Calculated properties

Within PET-OMAD-S (machine-learned potential), the (111) surface of Cu2O (Pn-3m) (10.0 Å film) is found to have a specific surface energy of 0.85 J m-2. TaNbC$_2$(10$\bar{1}$0) (#164) (16.2 Å thick film) was studied in PBE, where its vacuum work function equals 4.71 eV. N$_{\mathrm{O}}$ in H$_2$NiO$_2$ (#164) (8.33% N-doped, under +0.75% (0001) epitaxial strain) was studied in rev-vdW-DF2, where its calculated largest E$_g$ near the Fermi energy equals 0.217 eV and its calculated electronic gap between occupied and empty levels equals 0.000 eV. Measurements on undoped H2NiO2 (P-3m1) find a band gap of 3.5 eV (powder, UV-Vis diffuse reflectance edge). Within PBE, Si$_3$C(11$\bar{2}$0) (#160) (6.8 Å thick film) is found to have a D(E) averaged from about 0.2 eV below to about 0.2 eV above E$_F$ of 0.263 states/eV per atom. The (010) surface of Pt2GeSi (P21/m) (3.7 Å film) was studied in LDA (remark: doubtful: it includes the strain energy of another functional's geometry), where its specific surface energy equals 1.25 J m-2. Neutral Sn$_{\mathrm{Cd}}$ in Pt$_2$CdSn (#187) (32-atom simulation cell) was studied in PBE, where its average displacement of first-nearest-neighbor atoms away from the defect site equals -0.058 Å and its max. displacement of host atoms equals 0.070 Å. Sc$_2$AlN$_3$(010) (#71) (4.5 Å thick film) was studied in PBE, where its mean NN distance equals 2.093 Å, its slab thickness between the outermost nuclei equals 2.450 Å and its shortest interatomic distance equals 2.026 Å. The (101) surface of LaCo2Ge2 (I4/mmm) (11.4 Å film) was studied in PBE, where its D(E) averaged from about 0.2 eV below to about 0.2 eV above E$_F$ equals 0.909 states/eV per atom. FeGa$_3$(001) (#136) (13.2 Å thick film) was studied in PBE (remark: doubtful), where its vacuum work function equals 4.43 eV. Within PBEsol, PtPdTe$_4$(010) (#12) (8.1 Å thick film) is found to have a mean NN distance of 2.618 Å, a slab thickness between the outermost nuclei of 6.133 Å and a shortest interatomic distance of 2.574 Å. Pb substituting for In in InAlN2 (I-42d) (1 in 8) was studied in LDA (remark: doubtful), where its total spin moment per cell equals 0.362 μ_B and its largest local spin magnetic moment μ$_{spin}$ equals 0.050 μ_B. Within PBEsol, Si$_{\mathrm{As}}$ (site 4 of 6) in GaAl$_5$As$_6$ (#156) (with 4.17% silicon) is found to have a cell length a of 4.003 Å, a lattice parameter c of 19.85 Å, a ⟨d$_{NN}$⟩ (dopant site, 4-fold coordination) of 2.428 Å and a relative change in volume per atom of -0.049 %.